Computed values

When tetragonal BaO2 (space group I4/mmm, tetragonal) is calculated with LDA, the mean atomic volume is 15.7 Å³ per atom. In experiments on it, the volume is 16.33 Å³/atom (diffraction).